When monoclinic IrRhPd2 [C2/m] (uniaxial ε_[001] = -3%, ε_⊥ = 0) is calculated with PBEsol, the density of states within about 0.2 eV of the Fermi energy is 1.408 states/eV per atom, the avg. Fermi velocity v_F is 3.510 10⁵ m/s, the energy relative to the unstrained structure is 19.56 meV/atom and the applied uniaxial stress (σ > 0 for tension) is -15.46 GPa.
When TaWS2Se2 [P3m1] is calculated with PBE+D3(BJ), the density of states within about 0.2 eV of the Fermi energy is 0.428 states/eV per atom.
When CdCoO3 [P4/mmm] (at 2 GPa) is calculated with PBE, the density of states within about 0.2 eV of the Fermi energy is 0.583 states/eV per atom, the degree of spin polarisation around E_F is -72.29 % and the largest atomic spin magnetic moment is 1.630 Bohr magnetons.
When trigonal Ge2Au2Te5 [P-3m1] is calculated with r2SCAN+rVV10 (remark: doubtful), the density of states within about 0.2 eV of the Fermi energy is 0.406 states/eV per atom.
We ran SCAN on cubic PtMg2 [Fm-3m] and found that its density of states within about 0.2 eV of the Fermi energy is 0.278 states/eV per atom and its avg. Fermi velocity v_F is 9.911 10⁵ m/s.
When trigonal Ni2Ga3 [P-3m1] is calculated with PBE, the density of states within about 0.2 eV of the Fermi energy is 0.296 states/eV per atom, the orientationally averaged unscreened plasma frequency is 5.330 eV, the ω_p (basal plane) is 5.739 eV, the bare c-axis plasma frequency ω_p,c is 4.399 eV, the ⟨ρλ⟩ (orientational average) is 13.19 10⁻¹⁶ Ω m² and the product of resistivity and electron mean free path in the ab plane is 11.54 10⁻¹⁶ Ω m².
We ran PBE on orthorhombic CaTaNb2O6 [Amm2] (-3% (100) biaxial strain) and found that its density of states within about 0.2 eV of the Fermi energy is 0.426 states/eV per atom.
We ran LDA on rhombohedral GaVGe2 [R3m] (at a pressure of 1 GPa) and found that its density of states within about 0.2 eV of the Fermi energy is 0.667 states/eV per atom and its avg. Fermi velocity v_F is 4.419 10⁵ m/s.
We ran revPBE on tetragonal CaMnSi [P4/nmm] (uniaxial strain ε = +0.75% along [001]) and found that its density of states within about 0.2 eV of the Fermi energy is 0.670 states/eV per atom, its degree of spin polarisation around E_F is -33.07 % and its largest atomic spin magnetic moment is 2.482 Bohr magnetons. Experiment gives unstrained CaMnSi (P4/nmm) an ordered moment of 3.3 μB (for Mn, roughly, by neutron diffraction).
When cubic NiCu3 [Pm-3m] (same cell size and shape as PtCu3) is calculated with LDA (remark: doubtful), the density of states within about 0.2 eV of the Fermi energy is 0.582 states/eV per atom.
When trigonal SnGe5C2 [P3m1] is calculated with GFN1-xTB (tight binding), the density of states within about 0.2 eV of the Fermi energy is 0.224 states/eV per atom.
When cubic Mg3Pd3As4 [P-43m] (uniaxial strain ε = +0.8% along [111]) is calculated with PBEsol, the density of states within about 0.2 eV of the Fermi energy is 0.536 states/eV per atom, the energy relative to the unstrained structure is 0.240 meV/atom and the applied uniaxial stress (σ > 0 for tension) is 0.465 GPa.
When trigonal LaCeCu2Sn2 [P-3m1] (-1.5% (11-20) biaxial strain) is calculated with PBE (remark: doubtful), the density of states within about 0.2 eV of the Fermi energy is 1.489 states/eV per atom and the degree of spin polarisation around E_F is 77.36 %.
We ran PBEsol on AgZnAs [F-43m] and found that its density of states within about 0.2 eV of the Fermi energy is 0.131 states/eV per atom, its C11 is 90.56 GPa, its C12 is 74.64 GPa and its C44 is -7.79 GPa.
We ran PBEsol on tetragonal lithium peroxide [P4_2/mmc] (same cell size and shape as AgO) and found that its density of states within about 0.2 eV of the Fermi energy is 1.220 states/eV per atom and its avg. Fermi velocity v_F is 2.293 10⁵ m/s.
When tetragonal ZrAu2 [I4/mmm] is calculated with PBEsol, the density of states within about 0.2 eV of the Fermi energy is 0.543 states/eV per atom and the avg. Fermi velocity v_F is 2.484 10⁵ m/s.